Computed values

1. In3PAs2 (Pmm2), -1% biaxial strain in the (001) plane: vdW-DF-cx calculated Eg 0.0 eV [experimental value: unstrained In3PAs2 (alloy, F-43m): band gap 0.7 eV (0 K, transmission edge and photoluminescence)]
2. WTaTe4, 2D sheet, +0.75% biaxial strain in its plane: PBE mean nearest-neighbour distance 2.787 Å, vertical height h between the lowest and highest atoms 4.280 Å, distance from tantalum to the closest atom in its first coordination shell 2.773 Å, distance from tantalum to the furthest atom in its first coordination sphere 2.959 Å
3. tetragonal BiOCl (P4/nmm): r2SCAN+D4 mean atomic volume 19 A^3/atom [experimental value: volume 18.49 Å³/atom (293 K, diffraction)]
4. CdHgAsCl (P3m1), at 1.5 GPa: PBE+D3 density of states N(E) averaged over approximately EF ± 0.2 eV 0.164 states/eV per atom
5. bcc elemental silver: LDA (VWN) (remark: doubtful: it includes the strain energy of another functional's geometry) energy relative to the P63/mmc phase 40.67 meV atom⁻¹
6. AgAl5 (C2/m): EAM (force field) (remark: without LO-TO splitting) highest Γ-point phonon frequency 293 cm-1
7. Ga3AlPAs3 (Cm): PBE calculated direct band gap 0.697 eV
8. InGa2Al3As6 (Cm): r²SCAN calculated direct band gap 1.106 eV
9. In2AlAs3 (Pm), +2.4% uniaxial strain along [100]: PBE (remark: doubtful: the gap is so narrow that the bands may be crossed or inverted) calculated direct band gap 0.129 eV
10. rocksalt caesium chloride (Fm-3m), at 6 GPa: r²SCAN unit cell dimension a 6.489 Å, crystallographic density Dx 4.092 g/cm3, mean nearest-neighbour distance 3.245 Å, distance from chlorine to the closest atom in its first coordination shell 3.245 Å, distance from chlorine to the furthest atom in its first coordination sphere 3.245 Å, dilatation ΔV/V -20.43 % [experimental value: CsCl (halite type, Fm-3m) at ambient pressure: density 3.23 g/cm³ (high-temperature phase); CsCl (rock-salt, Fm-3m) at ambient pressure: a = 7.1 Å (high-temperature phase, above 445 C)]
11. HgV2P4O14 (P-1), -1% biaxial strain in the (010) plane: r²SCAN mean atomic volume 12 A^3/atom [experimental value: unstrained HgV2P4O14 (P-1): volume 12.29 Å³/atom (diffraction)]
12. SnGe (I-4m2): LDA (VWN) density of states N(E) averaged over approximately EF ± 0.2 eV 0.462 states/eV per atom, ⟨vF⟩ 12.06 10⁵ m/s